We ran PBEsol on SrSnO$_{3}$ (Imma, no. 74) and found that its atomic volume is 13 Å^3/atom. Experiment gives SrSnO3 (Pnma) a volume of 13.07 Å³/atom (diffraction). We ran PBEsol on ZrTiZnSi (F222, no. 22) and found that its atomic volume is 16 Å^3/atom.